First-principles data

Crystal	Space group	Case	Theory	Result	experiment
Y3PdNiCuSi3	P-6	ε_biax = -1.2% in the (0001) plane	r²SCAN	lattice constant a 6.854 Å; lattice constant c 3.858 Å; density 6.134 g/cm³; mean distance to the nearest neighbour 2.639 Å; shortest distance from Pd to its first shell of neighbours 2.714 Å; longest distance from Pd to its first shell of neighbours 2.846 Å	-
CrNb3C2N2	P3m1	-	LDA	density of states within about 0.2 eV of the Fermi level 0.367 states/eV per atom	-
Hf3ScP2	P-4m2	at the lattice parameters of Hf3ScAs2	PBEsol	density of states within about 0.2 eV of the Fermi level 0.674 states/eV per atom	-
TaRu4NiAl2	R-3m	-	SevenNet-l3i5 (machine-learned potential)	shear modulus (Hill average) 59.97 GPa; Young's modulus (Hill average) 165.2 GPa; elastic constant C11 321.9 GPa; elastic constant C12 182.0 GPa; elastic constant C13 169.0 GPa; elastic constant C33 342.5 GPa	-
VCr7	I4/mmm	-	PBEsol	bulk modulus 272 GPa	-
MoPt3Si2	P4/mmm	-	HSE12	density of states within about 0.2 eV of the Fermi level 0.419 states/eV per atom	-
beta-diiron trioxide	-	-	r²SCAN	largest spin moment on one atom 4.118 μB	ordered moment 4.02 μB (for Fe, 10 K, neutron powder diffraction)
W2N (ditungsten nitride)	P42/mnm	-	r²SCAN	volume 12.5 Å³ per atom	-